We ran PBEsol+SOC on MgHf2Rh [P4mm] (under an applied pressure of 6 GPa) and found that its density of electronic states g(E) within roughly 0.2 eV on either side of the Fermi level is 0.445 states/eV per atom.

When ZrV3Co2 [Fmm2] is calculated with PBEsol, the theoretical band gap is 0.00 eV.

We ran PBEsol on LaHfBiO6 [P312] and found that its mh* (harmonic average over directions) is 4.264 m_e, its polycrystalline shear modulus in the Voigt-Reuss-Hill approximation is 48.09 GPa, its Hill-averaged Young's modulus is 127.7 GPa, its C11 is 222.9 GPa and its C12 is 119.3 GPa.

We ran PBEsol+SOC on PtNi4 [I4/m] and found that its density of electronic states g(E) within roughly 0.4 eV on either side of the Fermi level is 1.526 states/eV per atom, its maximum local spin moment is 0.631 Bohr magnetons and its maximum absolute local orbital moment is 0.108 Bohr magnetons.

When Cd3HgSSeTe2 [Amm2] is calculated with PET-OMAD-S (machine-learned potential), the compression modulus is 46 GPa.

When Ga2AlP2Sb [I-4m2] (at 3 GPa) is calculated with PET-OMat-S (machine-learned potential), the Tr(κL)/3 at 300 K is 17.14 W/(m·K), the κ_lat ⊥ c at 300 K is 20.32 W/(m·K) and the mean κ_lat of the monoisotopic crystal at T = 300 K is 17.41 W/(m·K).

We ran r2SCAN+rVV10 on BaCrNiAs2 [I-4m2] (+3.6% biaxial strain in the (100) plane, other dimensions held) (remark: doubtful) and found that its net magnetization is 0.40 Bohr magnetons per atom.

When Zr2Si2SeS [P4mm] is calculated with PET-OMAD-S (machine-learned potential), the cell volume per atom is 17.3 Å³/atom.

We ran LDA on LaLuTa2O8 [C2] and found that its mh* (harmonic average over directions) is 1.904 m_e.

When TlInSeCl6 [I-4] is calculated with PBEsol (remark: without LO-TO splitting), the highest-frequency Γ mode without LO–TO splitting is 290 1/cm.

When Ni5Al3 [Cmmm] (under biaxial strain of +2% in the (010) plane) is calculated with r2SCAN, the cell volume per atom is 11.5 Å³/atom.

We ran r2SCAN on RhPdNi2Ge2 [P4mm] and found that its cell volume per atom is 13.2 Å³/atom.

When K2SbO3F [I4mm] is calculated with r2SCAN, the cell volume per atom is 15.0 Å³/atom.

We ran HSEsol+SOC on Ca3Zr2TiN6 [C2/m] and found that its theoretical min. direct gap is 1.925 eV and its mh* (harmonic average over directions) is 0.379 m_e.

When Sc2TiTe4 [Cmmm] is calculated with PET-OMat-S (machine-learned potential), the polycrystalline shear modulus in the Voigt-Reuss-Hill approximation is 27.70 GPa, the Hill-averaged Young's modulus is 68.92 GPa, the polycrystalline Poisson's ratio ν (Hill average) is 0.244, the isotropic aggregate VP is 3.852 km/s, the polycrystalline shear wave velocity is 2.241 km/s and the θD from elastic constants is 244.1 K.

We ran PBEsol on HfPdCuIn [F-43m] and found that its enthalpy of formation is -0.47 eV atom⁻¹.

We ran HSE12s on TiIn3 [I4/mmm] and found that its lowest q = 0 optical phonon frequency ν_opt (minus sign if imaginary) is 78.69 1/cm.

We ran MACE-MPA-0 (machine-learned potential) on KCa2InBr6 [R3] and found that its C44 is 10.21 GPa, its polycrystalline Poisson's ratio ν (Hill average) is 0.323, its isotropic aggregate VP is 2.932 km/s, its polycrystalline shear wave velocity is 1.500 km/s and its θD from elastic constants is 151.2 K.

When MgAl2Se2S2 [P2] is calculated with r2SCAN, the mh* (harmonic average over directions) is 1.017 m_e, the max. Γ phonon freq. (computed cell) is 463.8 1/cm and the ΔH_mix relative to MgAl2Se4 (P-42m) and MgAl2S4 (P-42m) is 3.173 meV per atom.

We ran HSE06 on GaBPSb [I2_12_12_1] (remark: without LO-TO splitting) and found that its highest-frequency Γ mode without LO–TO splitting is 638 1/cm.

We ran LDA on NaCdP [P6_3/mmc] and found that its theoretical min. direct gap is 0.350 eV.

When Mg4CuAl [I422] is calculated with PET-OMat-S (machine-learned potential), the lowest q = 0 optical phonon frequency ν_opt (minus sign if imaginary) is 106.9 1/cm.

We ran r2SCAN+rVV10 on TiIrCoAl [F-43m] (under an applied pressure of 16 GPa) and found that its density of electronic states g(E) within roughly 0.2 eV on either side of the Fermi level is 0.258 states/eV per atom, its average Fermi velocity is 4.639 10⁵ m/s, its spin polarisation in the vicinity of the Fermi level is 99.99 % and its maximum local spin moment is 1.184 Bohr magnetons.

We ran PET-MAD-S 1.6 (machine-learned potential) on Bi2O2Se [I4/mmm] (uniaxially strained by +0.5% along [001]) and found that its cell volume per atom is 18.6 Å³/atom. When unstrained Bi2O2Se (I4/mmm) is measured, the volume is 18.49 Å³/atom (diffraction).

We ran WC on Hg2PbGeP4 [I-4] and found that its cell volume per atom is 24.4 Å³/atom.

We ran HSE06+D3(BJ) on MgBiSbF12 [P1] (under biaxial strain of +3% in the (001) plane) and found that its theoretical min. direct gap is 5.264 eV, its strain energy is 4.009 meV per atom and its direction-averaged in-plane stress σip (positive for tension) is 1.492 GPa.

We ran PBEsol on LaLuZrGa2 [F222] and found that its density of electronic states g(E) within roughly 0.4 eV on either side of the Fermi level is 1.057 states/eV per atom, its max. Γ phonon freq. (computed cell) is 221.0 1/cm and its ΔH_mix relative to LaLu2Ga2 (I4/mmm) and LaZr2Ga2 (I4/mmm) is 38.15 meV per atom.

We ran LDA on NaIn2I3 [Immm] (-4.5% biaxial strain in the (010) plane) and found that its lowest q = 0 optical phonon frequency ν_opt (minus sign if imaginary) is -28.70 1/cm.

When NbRu2Ni [P4/mmm] is calculated with LDA, the density of electronic states g(E) within roughly 0.2 eV on either side of the Fermi level is 0.861 states/eV per atom and the average Fermi velocity is 4.189 10⁵ m/s.

When Cu3PSe4 [I-42m] is calculated with SevenNet-0 (machine-learned potential), the enthalpy of formation is -0.15 eV atom⁻¹.

When SrMg4Sc [F-43m] (uniaxially strained by +1.6% along [110]) is calculated with HSE06, the density of electronic states g(E) within roughly 0.2 eV on either side of the Fermi level is 0.586 states/eV per atom, the strain energy is 0.929 meV per atom and the σ_uniaxial (tensile > 0) is 0.791 GPa.

We ran HSE06+BSE on MgC2 [P4_2/mnm] (under biaxial strain of -0.5% in the (001) plane) and found that its electron–hole binding energy of the lowest direct excitonic state is 0.474 eV and its index of refraction at 589 nm (excitons included) is 2.109.